vdW-DF run on CsCl-type CsI (Pm-3m), at 0.5 GPa finished: computed E_gap = 4.0 eV [measured: CsI (B2 (CsCl-type), Pm-3m) at ambient pressure: band gap 6.3 eV]
hybrid DFT (HSE06) run on VMo2S4 (C2/m) (remark: not the ground state) finished: computed E_gap = 0.0 eV
MS0 run on tin sulfide (SnS) (Pnma, orthorhombic), uniaxial [001] strain of -1.2% finished: computed E_gap = 0.9 eV [measured: unstrained SnS (orthorhombic (GeS-type, Pnma)): band gap 1.09 eV (single crystal, 300 K, optical absorption)]
HSE12s run on ordered Mg0.5Zn0.5O (I4_1/amd, tetragonal), uniaxial [001] strain of -2.4% finished: computed E_gap = 4.4 eV [measured: Mg0.5Zn0.5O (alloy, P63mc): band gap 4.5 eV (film)]
HISS run on Ca-Pd compound Ca4Pd (Pm-3m, cubic) finished: computed E_gap = 0.0 eV
HSE03 run on Mo-Pd compound Mo4Pd (Fmmm, orthorhombic) finished: computed E_gap = 0.0 eV
evGW0@r2SCAN run on CCuNTe (R3m, rhombohedral) finished: computed E_gap = 2.7 eV
M06-SX run on SnZr3STe7 (P3m1), -1.2% biaxial strain in the (0001) plane finished: computed E_gap = 0.0 eV
r2SCAN0 run on CuAgZnTiS4 (I-4) finished: computed E_gap = 2.6 eV
M06-SX run on BrISb2Zn4 (I-4, tetragonal) finished: computed E_gap = 1.9 eV
DFT (LDA) run on ferruccite (NaBF4) (Cmcm), at 3 GPa finished: computed E_gap = 8.0 eV
HISS run on HfGe2 (Cmcm), +0.75% biaxial strain in the (001) plane finished: computed E_gap = 0.0 eV [measured: unstrained HfGe2 (Cmcm): band gap 0 eV (a metal, no gap)]